HgIn2Te4 (space group R3) by r2SCAN+rVV10 → volume 38 Å³/atom; vs expt.: HgIn2Te4 (I-4): volume 33.81 Å³/atom (diffraction)
β-gallium selenide (space group P6_3/mmc) by r2SCAN with independent particles and HSE06's gap, where absorption reaches 1 per μm → photon energy at α = 1 × 10⁴ cm⁻¹ 1.94 eV
sodium iodide (space group P6_3/mmc) by r2SCAN → total magnetic moment per atom 0.0 μ_B/atom
Ca4YIr intermetallic (space group I4/m) by r2SCAN → width of the hyperbolic energy window 0.00 eV, C* (CIE L*C*h) 14, CIE L* 79, a* (CIE 1976 L*a*b*) 5, b* value 13, lowest of the three principal plasma energies 2.55 eV
TlLuO2 (thallium lutetium oxide) (space group R-3m) by HSE06 → computed min. direct gap 2.15 eV, computed band gap including spin-orbit coupling 1.79 eV
BaY2Si2O8 (space group P3) by HSE06 → computed energy band gap 4.7 eV
SrCuBSe3 (space group P21) by HSE06 → computed energy band gap 3.0 eV
θ-dinickel silicide, (10-12) face, ISPIN = 1 by r2SCAN → E_surf 2.0 J m⁻²
ordered Sn0.75Ge0.25 (space group P2/c) by r2SCAN → total magnetic moment per atom 0.0 μ_B/atom
NaSbSeS (space group Cc) by r2SCAN+rVV10 → total magnetic moment per atom 0.0 μ_B/atom
Pd2Ga2O7 (space group P2/m) by HSE06 → highest principal lattice thermal conductivity at 300 K from the Peierls–Boltzmann equation with the HSE06 hybrid functional 17.06 W/(m K)
HgW2Se4 (mercury tungsten selenide) (space group P-3m1), temperature: 600, bands: hse06, carriers: electrons, doping: 19 by perturbation theory (r2SCAN) → clamped-ion permittivity ε∞ used for AMSET transport calculations 13.3
Au2Hg3 intermetallic (space group P4_132), (100) face by r2SCAN (remark: perhaps lowered by a distortion) → E_surf 0.2 J m⁻²
Nd2PdPtO5 (neodymium palladium platinum oxide) (space group P4_1) by r2SCAN → volume 14 Å³/atom
Cs6TlGaSb4 (cesium thallium gallium antimonide) (space group Cm), (101) face by r2SCAN → E_surf 0.1 J m⁻²
Ni3InGa2 intermetallic (space group P6/mmm), compare: mixture by LDA against the same mixture → LDA decomposition energy (compound minus competing-phase mixture) 5 meV per atom
ZnCu2SiTe4 (space group I-4), temperature: 600, bands: hse06, carriers: holes, doping: 19 by r2SCAN's bands fitted to HSE06's (with spin-orbit coupling) → bandgap of the input band structure (HSE06 with SOC) 1.23 eV
Ca4CrV3O12 (calcium chromium vanadium oxide) (space group P-1) by r2SCAN+U → total magnetic moment per atom 0.0 μ_B/atom
lanthanum borate (space group Pmma) by r2SCAN → B0 112 GPa
Se2S (space group P2_1/c) by r2SCAN → energy above the lowest-energy combination of other phases 35 meV per atom
cation-ordered rock-salt lithium orthoniobate by r2SCAN → shear modulus 65 GPa, E 161 GPa
TiCuGe (titanium copper germanide) (space group Pnma) by r2SCAN+rVV10 → volume 14 Å³/atom
Al2SiO5 (space group I4_1/amd) by r2SCAN → ΔHf -3.2 eV per atom; vs expt.: Al2SiO5 (phase not stated): formation enthalpy -2590.3 kJ/mol (298 K)
CaY4ReIr2AlH24 (space group P3m1) by r2SCAN → B0 64 GPa